Computed values

| formula | space group | system | theory | theoretical energy band gap [eV] | measured |
|---|---|---|---|---|---|
| B2 RuAl | Pm-3m | -3.6% uniaxial strain along [001] | LDA | 0.0 | unstrained RuAl (Pm-3m): band gap 0 eV (metallic, no gap) |
| orthorhombic Mg3Ca3Ge2O2 | No. 42 | - | PBEsol | 0.0 | - |
| tetragonal Al2GaN3 | No. 139 | -0.8% isotropic strain within the (001) plane | mTASK | 4.2 | Al2GaN3 (alloy, P63mc): band gap 4.87 eV (film, optical transmittance and reflectance) |
| cubic Ir4N | No. 221 | - | r2SCAN | 0.0 | - |
| cubic SnTi3 | No. 221 | +1% uniaxial strain parallel to [111] | vdW-DF3-opt1 | 0.0 | - |
| monoclinic NbSe2Br2 | No. 12 | lattice fixed to that of NbSe2I2 | HISS | 2.4 | - |
| NiZn2 | P-3m1 | - | HSE06 | 0.0 | - |
| Nb2Pd | P4/nmm | - | HSEsol | 0.0 | - |
| trigonal IrAgTl2Cl6 | No. 164 | lattice fixed to that of Cs2AgIrCl6 | M06-HF | 9.0 | - |
| rhombohedral Zn4Mg3S5Se2 | No. 160 | - | r2SCAN0+SOC | 3.9 | - |
| rhombohedral GaNiZnBa | No. 160 | - | HSE06 | 0.0 | - |
| monoclinic Co4LuYCa2Ge4 | No. 12 | - | HSE06 | 0.0 | - |
| La4Au3Ge | Pmm2 | - | HISS | 0.0 | - |
| triclinic NiSe6IBr | No. 1 | - | PBE0 | 2.4 | - |
| tetragonal Cu3Nb | No. 139 | - | HSEsol | 0.0 | - |
| monoclinic AuAgSr2PSb | No. 8 | - | HSE06 | 0.0 | - |
| Pb3Zn2Se5 | R3m | - | HISS+SOC | 1.2 | - |
| triclinic ordered Mg0.5Zn0.5SiSb1.5P0.5 | No. 1 | +0.8% uniaxial strain parallel to [001] | DD-r2SCANH | 1.3 | - |
| Ta2Se | P4/nmm | -2.4% uniaxial strain along [110], other dimensions held | HSE06+D3(BJ) | 0.0 | unstrained Ta2Se (P4/nmm): band gap 0 eV (a metal, no gap) |
| trigonal Ga2ZnPd2Sc | No. 164 | lattice fixed to that of ScPd2AgGa2 | r2SCAN+D3(BJ) | 0.0 | - |
| rhombohedral ordered Cd0.4Hg0.4Zn0.2S | No. 160 | +1.5% (0001) biaxial strain, out-of-plane dimension fixed | DD-RSH-CAM | 1.4 | - |
| trigonal Ca3S2Te | No. 164 | - | LDA | 1.2 | - |
| hexagonal Co3ScB2 | No. 191 | +3% uniaxial strain parallel to [11-20] | HSE06 | 0.0 | - |
| tetragonal ordered AlP0.8As0.2 | No. 82 | pressure: 1 GPa | HLE16 | 2.8 | - |